## hcp Cd, under uniaxial strain of -1.5% in the [11-20] direction
optPBE-vdW results
volume: 24 Å³ per atom
experiment: unstrained Cd (P63/mmc): volume 21.59 Å³/atom (diffraction)